First-principles data

Measurements on Co2MnSn (Fm-3m) find a formation enthalpy of -62.41 kJ/mol, or -0.1617 eV/atom (powder, 298 K, high-temperature direct synthesis calorimetry). With r2SCAN, we obtain for Co2MnSn (P4/mmm) a formation energy of -0.04 eV/atom.
Calculations on Al5 Fe1 (I4/mcm, tetragonal) with r2SCAN yield a formation energy of -0.10 eV/atom.
With r²SCAN+rVV10, we obtain for Au2 Sb1 Sr2 (C2/m, monoclinic) a formation energy of -0.86 eV/atom.
With r2SCAN, we obtain for B1 Ir2 Ni1 Y1 (P4/mmm, tetragonal) a formation energy of -0.66 eV/atom.
Calculations on Nb2 O11 Sr6 (P1, triclinic) with r2SCAN yield a formation energy of -3.15 eV/atom.
Calculations on Mn1 Pd6 Zn1 (P4/mmm, tetragonal) with r2SCAN yield a formation energy of -0.34 eV/atom.
With r²SCAN+U+rVV10, we obtain for Br6 Cr1 Sr2 (P2₁/c, monoclinic) a formation energy of -1.94 eV/atom.
With r2SCAN, we obtain for La13 Mg2 (P1̄, triclinic) a formation energy of -0.01 eV/atom.